Calculated properties

B3 BeS, (111) in-plane biaxial strain of -1.5% / DFT-r2SCAN / volume per atom 14.1 Å3/atom
MoRu4Al3 (P4/mmm) / DFT (LDA) / volume per atom 13.3 Å3/atom
N2OTaY (Pmc2_1) / DFT-HSE06 / volume per atom 12.5 Å3/atom
Co2InPdSb (P3m1) / DFT-r2SCAN / volume per atom 16.1 Å3/atom
TaRh2Zn (I4/mmm) / PET-OMAD-S (machine-learned potential) / volume per atom 14.3 Å3/atom
BaSrZn (P4/mmm) / DFT-r2SCAN / volume per atom 40.6 Å3/atom
Cl3HHg (P-1), at a pressure of 3 GPa / r²SCAN+D4 / volume per atom 21.0 Å3/atom
CoCuNiSn2 (P3m1), (11-20) in-plane biaxial strain of +2% / CHGNet 0.3.0 (machine-learned potential) / volume per atom 16.3 Å3/atom
B2 CaTe / PET-OMAD-S (machine-learned potential) / volume per atom 28.8 Å3/atom; vs observed: CaTe (Fm-3m): volume 31.93 Å³/atom (diffraction)
SrPdTe (P-6m2) / rev-vdW-DF2 / volume per atom 27.2 Å3/atom
InSe (Pnnm) / DFT-r2SCAN / volume per atom 27.8 Å3/atom
AgPd2V (P4/mmm) / mBEEF / volume per atom 14.9 Å3/atom